DFT results

[PBE+D3(BJ)] ordered W0.5Mo0.5Se2 [P-6m2, #187], ε_biax = -0.8% in the (0001) plane (remark: without LO-TO splitting): highest optical phonon frequency at Γ = 351 1/cm
[PET-OMat-S (machine-learned potential)] Li7TaO6 (lithium tantalum oxide) [R3, #146], uniaxially strained by -1.5% along [1-100]: cell volume per atom = 9.4 Å3/atom
[GGA-PBE] Pb2LaTaO6 (lead lanthanum tantalum oxide) [Pmm2, #25], 1.5 GPa (remark: doubtful): directionally averaged hole effective mass (harmonic mean) = 1.167 m0
[DFT-LDA] NaCl-type CdSe: cell volume per atom = 21.9 Å3/atom [expt.: CdSe (P63mc): volume = 28.05 Å³/atom (diffraction)]
[GGA-PBE] La2FeScO6 (lanthanum iron scandium oxide) [R-3, #148] (remark: not the ground state): net magnetic moment μ = 0.50 μB per atom
[GGA-PBEsol] RuCoSi2 (ruthenium cobalt silicide) [P21, #4], -4.5% (001) biaxial strain, out-of-plane dimension fixed: N(E) within ~0.2 eV of EF = 0.679 states/eV per atom, E_strained − E_unstrained = 87.62 meV/atom, mean in-plane stress (negative in compression) = -30.55 GPa
[r²SCAN] Mn-Ni-In-Ga compound Mn3Ni6InGa2 [P-3m1, #164]: net magnetic moment μ = 1.21 μB per atom
[GGA-PBEsol] Ta2V3CN4 [P3m1, #156], ε_biax = +2.4% in the (10-10) plane: N(E) within ~0.2 eV of EF = 0.401 states/eV per atom